LuO(OH) in P21/m by PBE -> V/N 11 Å^3/atom
ScZr intermetallic in Pm-3m, cubic by r²SCAN -> V/N 24 Å^3/atom
CsAuO (cesium gold oxide) in I4/mmm, tetragonal by r²SCAN -> V/N 27 Å^3/atom; vs experimental value: volume = 26.54 Å³/atom (diffraction)
LiCrS2 in I41/amd by r²SCAN -> V/N 16 Å^3/atom; vs experimental value: LiCrS2 (P-3m1): volume = 15.57 Å³/atom (diffraction)
Ca<sub>8</sub>CoCu<sub>7</sub>Sn<sub>8</sub> intermetallic in P3m1, trigonal by r²SCAN -> V/N 22 Å^3/atom
Ba2SbCl in R-3m by r2SCAN+rVV10 -> V/N 39 Å^3/atom
Ca2Pt in Fm-3m by r2SCAN+rVV10 -> V/N 27 Å^3/atom
SrNI in C2/m, monoclinic by r²SCAN -> V/N 30 Å^3/atom
CaPt<sub>3</sub>Al<sub>2</sub> intermetallic in P6/mmm, hexagonal by PBE -> V/N 18 Å^3/atom
GeBr4 in I-43m by r2SCAN+rVV10 -> V/N 39 Å^3/atom; vs experimental value: GeBr4 (P21/c): volume = 34.68 Å³/atom (93 K, diffraction)
Li<sub>2</sub>IrPd intermetallic in P-6m2, hexagonal by r²SCAN -> V/N 13 Å^3/atom
Nb<sub>2</sub>Mo<sub>2</sub>O<sub>11</sub> (niobium molybdenum oxide) in C2, monoclinic by r2SCAN+rVV10 -> V/N 14 Å^3/atom